Computed values

* NbOCl2Br [C2]: HSE06+D3(BJ) calculated largest energy gap near the Fermi level 3.248 eV, calculated occupied-unoccupied gap 3.248 eV
* RhScTe [F-43m, no. 216], Ru_Rh defect, sublattice concentration 1/8: SG4 calculated largest energy gap near the Fermi level 0.372 eV, calculated occupied-unoccupied gap 0.000 eV
* Sc2GaAlN4 [I-4], In substituting for Al, 1 in 4: DD-RSH-CAM calculated largest energy gap near the Fermi level 4.580 eV, calculated occupied-unoccupied gap 4.580 eV
* MgCd2Zn3S6 [Cm], neutral Zn-on-Cd antisite (site 1 of 2), 36-atom cell: DD-r²SCANH calculated largest energy gap near the Fermi level 3.617 eV, calculated occupied-unoccupied gap 3.617 eV
* LiHZnCO4 [Pmn21, no. 31], Se_O defect (site 3 of 4), sublattice concentration 1/16: HSE06 calculated largest energy gap near the Fermi level 4.360 eV, calculated occupied-unoccupied gap 4.360 eV
* ordered Cd0.5Hg0.5Te [Pm, no. 6], v_Hg^{×} defect (site 2 of 3), 24-site supercell: r²SCAN calculated largest energy gap near the Fermi level 0.593 eV, calculated occupied-unoccupied gap 0.000 eV
* BaO5SiZr [C2/c, no. 15], H_i^{×} defect, 32-site supercell: HSE06 calculated largest energy gap near the Fermi level 3.551 eV, calculated occupied-unoccupied gap 3.551 eV, total spin moment per cell 1 μ_B
* K2P3 [Fmmm, no. 69], As_P defect (8-fold site), 8.33% As doping: HSE06 calculated largest energy gap near the Fermi level 1.279 eV, calculated occupied-unoccupied gap 1.279 eV
* InF3 (indium trifluoride) [R-3c, no. 167], Mg_In defect, -1.5% biaxial strain in the (0001) plane, 1/8 doping: LDA calculated largest energy gap near the Fermi level 4.035 eV, calculated occupied-unoccupied gap 0.000 eV [expt.: undoped InF3 (R-3c): band gap = 8.2 eV]
* YAlO3 [Pnma], P substituting for O (4-fold site), 4.17% P: HSE06 calculated largest energy gap near the Fermi level 3.402 eV, calculated occupied-unoccupied gap 1.865 eV, total spin moment per cell 1 μ_B, largest atomic spin magnetic moment 0.388 μ_B
* Cd2SnO4 [Pbam], Se substituting for Cd, 1 in 8: r²SCAN calculated largest energy gap near the Fermi level 1.282 eV
* Ge4Sn3 [Cm, no. 8]: HSE06 calculated largest energy gap near the Fermi level 0.218 eV, calculated occupied-unoccupied gap 0.218 eV
* WCl4 (tungsten(IV) chloride) [C2/m, no. 12], v_W^{×} defect, 40-site supercell: B3LYP (remark: doubtful) calculated largest energy gap near the Fermi level 0.932 eV, calculated occupied-unoccupied gap 0.932 eV
* As2BaNi2O8 [R-3, no. 148], Al_Ni defect, sublattice concentration 1/8: r²SCANh (remark: doubtful: the moment doesn't fit the electron count, so bands are partly filled on this k-mesh) calculated largest energy gap near the Fermi level 3.803 eV, calculated occupied-unoccupied gap 0.000 eV, total spin moment per cell 13.25 μ_B, largest atomic spin magnetic moment 1.693 μ_B
* Cd4SSe2Te [Pma2, no. 28], S_Se^{×} defect (site 1 of 2), 32-site supercell: HISS calculated largest energy gap near the Fermi level 1.615 eV, calculated occupied-unoccupied gap 1.615 eV
* I6LaNa2Tl [R3, no. 146], v_Na^{×} defect (site 2 of 2), 30-site supercell: GGA-PBEsol (remark: doubtful: the moment doesn't fit the electron count, so bands are partly filled on this k-mesh) calculated largest energy gap near the Fermi level 2.517 eV, calculated occupied-unoccupied gap 0.000 eV
* high-pressure clinoenstatite (magnesium metasilicate), C_O defect (4-fold site), 8.33% C doping: DSH calculated largest energy gap near the Fermi level 5.545 eV, calculated occupied-unoccupied gap 5.545 eV, total spin moment per cell 2 μ_B, largest atomic spin magnetic moment 0.984 μ_B [expt.: undoped MgSiO3 (enstatite, Pbca): band gap = 8.8 eV (300 K, normal-incidence specular reflectance)]
* Rb3NaW2O8 [P-3m1]: LC-ωPBE calculated largest energy gap near the Fermi level 11.92 eV, calculated occupied-unoccupied gap 11.92 eV
* CuCNS [P63mc]: DD-r²SCANH calculated largest energy gap near the Fermi level 3.811 eV, calculated occupied-unoccupied gap 3.811 eV [expt.: band gap = 3.6 eV]
* As2Ge2Sr, v_As^{×} defect in a sheet, 35-site supercell: HSEsol (remark: doubtful) calculated largest energy gap near the Fermi level 0.434 eV, calculated occupied-unoccupied gap 0.434 eV
* Mg2SiO4 (dimagnesium silicate) [Cmc21, no. 36], Te_Mg defect (4-fold site), sublattice concentration 1/20: r²SCANh calculated largest energy gap near the Fermi level 3.718 eV, calculated occupied-unoccupied gap 3.718 eV [expt.: undoped Mg2SiO4 (forsterite, Pnma): band gap = 8.7 eV (300 K, normal-incidence specular reflectance)]
* ordered LiCl0.5Br0.5 [P-4m2, no. 115], v_Cl^{×} defect, 32-site supercell: HSE06 calculated largest energy gap near the Fermi level 3.995 eV, calculated occupied-unoccupied gap 1.310 eV, total spin moment per cell 1 μ_B, largest atomic spin magnetic moment 0.013 μ_B
* N2STh2 [P-3m1, no. 164], As_S defect, sublattice concentration 1/6: DD-RSH-CAM (remark: doubtful: the run may have ended in a false, metastable or unconverged electronic or spin state) calculated largest energy gap near the Fermi level 2.017 eV, calculated occupied-unoccupied gap 0.000 eV, largest atomic spin magnetic moment 0.164 μ_B
* AgBaNaS4Sn [I-4, no. 82]: HSE06 calculated largest energy gap near the Fermi level 2.270 eV, calculated occupied-unoccupied gap 2.270 eV
* HP2-SiS2 [P21/c], Li substituting for Si (site 2 of 3), 1 in 12: r²SCAN calculated largest energy gap near the Fermi level 1.530 eV, calculated occupied-unoccupied gap 0.858 eV
* Br3CsIn [R-3, no. 148], In_i^{×} defect, 30-site supercell: r²SCAN calculated largest energy gap near the Fermi level 0.581 eV, calculated occupied-unoccupied gap 0.000 eV
* BaTiO3 (barium metatitanate) [C2221, no. 20], Y_Ba defect (site 1 of 2), sublattice concentration 1/6: r²SCAN calculated largest energy gap near the Fermi level 2.567 eV, calculated occupied-unoccupied gap 0.000 eV [expt.: undoped BaTiO3 (tetragonal, P4mm): band gap = 3.2 eV]
* ordered Ga0.375Al0.625As [Pmm2, no. 25], In_Ga defect (site 1 of 2), sublattice concentration 1/6: LDA calculated largest energy gap near the Fermi level 1.032 eV, calculated occupied-unoccupied gap 1.032 eV
* Al2Se6Zn3 [R3, no. 146]: HISS calculated largest energy gap near the Fermi level 3.303 eV, calculated occupied-unoccupied gap 3.303 eV
* HfMg2N4Ti [P2/m, no. 10], Nb_Hf defect, sublattice concentration 1/4: HSE06 calculated largest energy gap near the Fermi level 1.286 eV, calculated occupied-unoccupied gap 0.000 eV
* Al2MnO8W [Cmmm, no. 65], Ga_Al defect, sublattice concentration 1/4: HSE06 calculated largest energy gap near the Fermi level 1.934 eV, calculated occupied-unoccupied gap 1.934 eV, total spin moment per cell 6 μ_B, largest atomic spin magnetic moment 2.919 μ_B
* C2MgO6Sn [R-3, no. 148], Ge_C defect, sublattice concentration 1/14: HSE06 calculated largest energy gap near the Fermi level 4.765 eV, calculated occupied-unoccupied gap 4.765 eV